Simulation summary

Crystal  Space group  System  Method  Remark  Result  experiment
epsilon-TeI4  -  -  revPBE+D3  -  unit-cell edge length a 16.655 Å; lattice parameter c 11.584 Å  a = 16.12, c = 11.2 Å (tetragonal, X-ray diffraction)
Zr2Ga  I4/mcm, tetragonal  -  B3LYP  -  V/N 20.9 Å^3/atom  volume 20.39 Å³/atom (diffraction)
A15 V3Ge  -  -  optB86b-vdW  -  C33 250 GPa; C44 49.4 GPa; C66 49.4 GPa  C44 72.3 GPa (4.2 K)
D024 TiPd3  P63/mmc  -  rev-vdW-DF2  -  enthalpy of formation -0.67 eV per atom  formation enthalpy -260 kJ/mol (powder, direct synthesis calorimetry)
claudetite (As2O3)  P21/c  -  revPBE  it relaxed far from the starting structure  V/N 25.5 Å^3/atom  volume 16.56 Å³/atom (diffraction)
K2Ca(CO3)2  R-3m  -  optB88-vdW  -  calculated min. direct gap 4.52 eV  -
austenitic Ni2MnGa  -  -  HSE06+D3  -  V/N 12.1 Å^3/atom  -
CeCu2Si2  I4/mmm, tetragonal  -  DFT (r2SCAN)  -  polycrystalline shear modulus G 77.6 GPa; effective isotropic Young modulus Y 190 GPa; ν_iso 0.221; C11 215 GPa; C12 46.2 GPa; C13 75.1 GPa  -
alpha-KNO3  Pnma  -  r2SCAN+rVV10  -  V/N 14.9 Å^3/atom  volume 15.96 Å³/atom (298 K, diffraction)
Ta5Ge3  I4/mcm, tetragonal  -  HSE06+D3  -  unit-cell edge length a 6.535 Å; lattice parameter c 11.854 Å  a = 6.6, c = 12.01 Å (α, tetragonal)
sanmartinite (ZnWO4)  -  -  PBE0  -  C33 298 GPa; C44 63.7 GPa; C66 17.5 GPa  -
Bi4Si3O12  I-43d, cubic  -  DFT-PBEsol  -  polycrystalline shear modulus G 53.0 GPa; effective isotropic Young modulus Y 125 GPa; ν_iso 0.180; C11 141 GPa; C12 27.0 GPa; C13 27.0 GPa  -
hcp Gd  -  -  BEEF-vdW  in its own antiferromagnetic order  net spin moment 0.00 μB per atom  saturation moment per atom 7.6 μB
delta′-LiAl3  -  -  DFT (r2SCAN)  -  compression modulus 71 GPa  -
LuCo3B2  P6/mmm, hexagonal  -  optB88-vdW  -  unit-cell edge length a 4.938 Å; lattice parameter c 3.017 Å  a = 4.959, c = 3.035 Å (diffraction)
KCu4AsS4  P21  -  DFT-PBE  -  V/N 20.0 Å^3/atom  volume 19.65 Å³/atom (293 K, diffraction)
Ba3Ta2Se9  P21/c  on the r2SCAN+rVV10 structure  PBE0  -  calculated energy band gap 2.58 eV  band gap 1.6 eV (monoclinic Ba3TM2Se9 type, powder, 298 K, UV-vis diffuse reflectance)
Tm2ZnS4  Pnma  -  SCAN  -  enthalpy of formation -1.95 eV per atom  -
brucite Mg(OH)2  P-3m1, trigonal  -  r2SCAN+D3  -  compression modulus 62 GPa  bulk modulus 46 GPa (Brillouin scattering)
Cr2SiO4  Fddd, orthorhombic  -  DFT (r2SCAN)  -  V/N 10.9 Å^3/atom  volume 10.89 Å³/atom (diffraction)
perovskite MgNi3C  -  -  r2SCANh  -  enthalpy of formation -0.11 eV per atom  -
RbBO2  R-3c, rhombohedral  -  r2SCAN0  -  V/N 15.9 Å^3/atom  volume 16.12 Å³/atom (293 K, diffraction)
c-Hf3N4  -  -  r2SCAN+rVV10  -  polycrystalline shear modulus G 130 GPa; effective isotropic Young modulus Y 329 GPa; ν_iso 0.265; C11 433 GPa; C12 134 GPa; C13 134 GPa  -
Mn3Sn  P6_3/mmc, hexagonal  -  revPBE+D3  -  longitudinal wave velocity v_l 4.98 km s⁻¹; shear sound velocity 2.74 km s⁻¹; characteristic Debye temperature Θ 375 K  -